r²SCAN+SOC predicts that Nb₅Mo₃ intermetallic [P4/mmm, no. 123] has a cell volume per atom of 17 Å3/atom.
HISS gives tantalum tungsten boride (Ta₂WB₄) [Immm, no. 71] a cell volume per atom of 10 Å3/atom.
PET-MAD-S 1.6 (machine-learned potential) predicts that GaInSbAs [Cc, no. 9] has a cell volume per atom of 28 Å3/atom.
Experiment gives CaPtAl (Pnma) a volume of 19.82 Å³/atom (293 K, diffraction). PET-MAD-S 1.6 (machine-learned potential) gives CaPtAl intermetallic [P4/nmm, no. 129] a cell volume per atom of 21 Å3/atom.
vdW-DF-cx gives TiV₂Ir intermetallic [F4̄3m, no. 216] a cell volume per atom of 14 Å3/atom.
r²SCAN+rVV10 gives WSn₂S₅Se [P3m1, no. 156] a cell volume per atom of 22 Å3/atom.
GGA-PBEsol predicts that Pb₄SnS₂Se₃ [Imm2, no. 44] has a cell volume per atom of 27 Å3/atom.
GGA-PBEsol gives BaBeSiO4 [Cm] a cell volume per atom of 14 Å3/atom.
LDA predicts that MgZnS2 [I-42d] has a cell volume per atom of 20 Å3/atom.
In the lab, AgMgSb (I-4c2) shows a volume of 22.27 Å³/atom (diffraction). GGA-PBEsol gives beta-AgMgSb [P4/nmm, no. 129] a cell volume per atom of 22 Å3/atom.
PET-OMat-S (machine-learned potential) predicts that PdAuCuSn2 [P3m1] has a cell volume per atom of 20 Å3/atom.
LDA gives La2Zn2AsSbO2 [P4mm] (+2.4% biaxial strain in the (001) plane) a cell volume per atom of 20 Å3/atom.
TM predicts that Zr₄C₃N [Cmmm, no. 65] has a cell volume per atom of 13 Å3/atom.
r²SCAN gives ordered Sr₀.₂₅Ca₀.₇₅S [P4/mmm, no. 123] (-1.5% axial strain in the [110] direction) a cell volume per atom of 24 Å3/atom.
Measurements on VS (Pnma) find a volume of 14.11 Å³/atom (diffraction). GGA-PBEsol gives vanadium sulfide (VS) [Pnma, no. 62] a cell volume per atom of 13 Å3/atom.
GGA-PBEsol gives Mo4GeSi7 [Pmm2] a cell volume per atom of 13 Å3/atom.
LDA predicts that HfTeSe4 [C2/m] has a cell volume per atom of 25 Å3/atom.
r²SCAN predicts that CsAgC2 [P42/mmc] has a cell volume per atom of 30 Å3/atom.
PET-MAD-S 1.6 (machine-learned potential) predicts that CaLaIrZn intermetallic [Amm2, no. 38] has a cell volume per atom of 24 Å3/atom.
GGA-PBEsol predicts that PtZn₃ intermetallic [P4/mmm, no. 123] has a cell volume per atom of 14 Å3/atom.
HSE12 predicts that PbSn₄SeTe₄ [R3m, no. 160] has a cell volume per atom of 32 Å3/atom.
PET-OMat-S (machine-learned potential) gives hafnium cobalt germanide (HfCoGe₂) [P4/nmm, no. 129] (ε_biax = +3% in the (110) plane) a cell volume per atom of 17 Å3/atom.
r²SCAN gives Zr₃Co₆AlIn₂ intermetallic [Immm, no. 71] a cell volume per atom of 15 Å3/atom.
PET-OMAD-S (machine-learned potential) gives TaMoRuPt intermetallic [Pmmm, no. 47] a cell volume per atom of 15 Å3/atom.
MACE-MPA-0 (machine-learned potential) gives cerium chromium nitride (Ce₃CrN) [Pm3̄m, no. 221] a cell volume per atom of 23 Å3/atom.
GGA-PBEsol predicts that calcium ruthenium nickel germanide (Ca₂RuNiGe₂) [P4̄m2, no. 115] has a cell volume per atom of 19 Å3/atom.
r²SCAN predicts that calcium lead molybdenum oxide (CaPbMo₂O₈) [I4̄, no. 82] has a cell volume per atom of 14 Å3/atom.
optB86b-vdW predicts that ordered Mg₀.₂₅Cd₀.₇₅Te [P3m1, no. 156] has a cell volume per atom of 35 Å3/atom.
r²SCAN predicts that Ir₂Zn₃ intermetallic [P3̄m1, no. 164] has a cell volume per atom of 16 Å3/atom.
HSE gives Zn₂Ag₄ScYSr₂ [C222, no. 21] a cell volume per atom of 25 Å3/atom.
In the lab, unstrained AgAlSe2 (I-42d) shows a volume of 23.83 Å³/atom (diffraction). r²SCAN gives chalcopyrite AgAlSe2 [I-42d] (+2% uniaxial strain along [100]) a cell volume per atom of 25 Å3/atom.
LDA predicts that mercury tin selenide (HgSnSe) [Cmme, no. 67] (P = 6 GPa) has a cell volume per atom of 22 Å3/atom.